GGA-PBE run on Ba2ScGaO4F2 (I4/mmm, No. 139) finished: theoretical band gap = 3.69 eV
GGA-PBE run on orthorhombic Ni2Ge, -3% (100) biaxial strain finished: theoretical band gap = 0.00 eV
GGA-PBEsol run on ordered In0.75Ga0.25P (Amm2, No. 38), ε_biax = +1.5% in the (001) plane, all other strains zero finished: theoretical band gap = 0.42 eV; vs measured: In0.75Ga0.25P (P63mc): band gap = 1.6 eV (nanostructure, 10 K, photoluminescence assigned to band-to-band emission)
GW (G0W0 from PBE) run on ordered Sc0.5Al0.5N (P3m1, No. 156), external pressure of 9 GPa finished: theoretical band gap = 4.26 eV
HSE run on ordered SnS0.25Se0.5Te0.25 (Pm, No. 6) finished: theoretical band gap = 0.83 eV
GW (G0W0 from PBE) run on ordered In0.5Ga0.5Se (R3m, No. 160) finished: theoretical band gap = 1.11 eV
PBEsol0 run on ScYAl2O6 (P-3m1, No. 164), ε_biax = -3% in the (0001) plane, all other strains zero finished: theoretical band gap = 6.62 eV
DFT-LDA run on In4PBi3 (Amm2, No. 38), uniaxial strain ε = +0.5% along [010] finished: theoretical band gap = 0.00 eV
DFT-LDA run on Ni4AgCuSn2 (R-3m, No. 166), +1.6% (0001) biaxial strain finished: theoretical band gap = 0.00 eV
rev-vdW-DF2 run on Ge2Ga2O5 (P-3m1), at 0.5 GPa finished: theoretical band gap = 0.70 eV
GW (G0W0 from PBE) run on SbSI (P21/m, No. 11) finished: theoretical band gap = 2.01 eV; vs measured: SbSI (phase not stated): optical gap = 1.95 eV (single crystal, light polarized perpendicular to spontaneous polarization, optical absorption)
GLLB-SC run on ordered CdS0.5Se0.5 (Cm, No. 8), +4.5% [100]/[010] shear strain finished: theoretical band gap = 1.69 eV
DFT-LDA run on RbGeI3 (Pm-3m, No. 221) finished: theoretical band gap = 0.21 eV
GGA-PBEsol run on LiAu3O2 (R-3m) finished: theoretical band gap = 0.93 eV
GGA-PBEsol run on ScZnAlO4 (R3m, No. 160), -2.4% (0001) biaxial strain finished: theoretical band gap = 3.18 eV
PBE0@PBE run on 18H-SiC (P3m1, No. 156) finished: theoretical band gap = 3.59 eV; vs measured: SiC (3C): band gap = 2.3 eV (indirect; same value listed for 0 K and room temperature)